InP (indium(III) phosphide) was studied in r2SCAN0, where its average volume per atom equals 25 Å³ per atom. In experiments on it, the volume is 25.27 Å³/atom (diffraction).
RhZn2In (I-4m2) was studied in GGA-PBEsol, where its average volume per atom equals 15 Å³ per atom.
Ga$_{8}$P$_{3}$As$_{4}$Sb (Pm, No. 6) was studied in HSE, where its average volume per atom equals 23 Å³ per atom.
Within rVV10, SnWMoS6 (Cm) (+2% uniaxial strain along [010]) is found to have an average volume per atom of 21 Å³ per atom.
MgZrNi$_{2}$ (Immm, No. 71) was studied in r2SCAN+rVV10, where its average volume per atom equals 15 Å³ per atom.
Ni$_{2}$AuSn$_{2}$ (P3m1, No. 156) (pressurized to 6 GPa) was studied in GGA-PBEsol, where its average volume per atom equals 16 Å³ per atom.
Within GGA-PBEsol, IrRhCdIn (F-43m) is found to have an average volume per atom of 16 Å³ per atom.
heazlewoodite (nickel subsulphide) was studied in TM, where its average volume per atom equals 13 Å³ per atom. When it is measured, the volume is 13.60 Å³/atom (diffraction).
t-hafnium dioxide (under biaxial strain of +3% in the (110) plane) was studied in GGA-PBEsol, where its average volume per atom equals 11 Å³ per atom. In experiments on unstrained HfO2 (P21/c), the volume is 11.53 Å³/atom (diffraction).
Within GGA-PBEsol, Ti2Mo (I4/mmm) is found to have an average volume per atom of 16 Å³ per atom.
Within optB88-vdW, CoNiZn$_{2}$ (P4/mmm, No. 123) is found to have an average volume per atom of 12 Å³ per atom.
SrCa$_{3}$Ge$_{4}$ (Cm, No. 8) (-1% [100] uniaxial strain) was studied in PET-OMAD-S (machine-learned potential), where its average volume per atom equals 25 Å³ per atom.
Within GGA-PBEsol, GaAl$_{2}$As$_{3}$ (Imm2, No. 44) (pressurized to 1 GPa) is found to have an average volume per atom of 23 Å³ per atom.
Within GGA-PBEsol, AlLaCu (P4/nmm) is found to have an average volume per atom of 20 Å³ per atom.
Within PET-MAD-S 1.6 (machine-learned potential), W$_{3}$VCN (Imm2, No. 44) (under biaxial strain of +1.5% in the (010) plane) is found to have an average volume per atom of 12 Å³ per atom.
Within GGA-PBEsol, Mg3HgTe4 (P-43m) is found to have an average volume per atom of 34 Å³ per atom.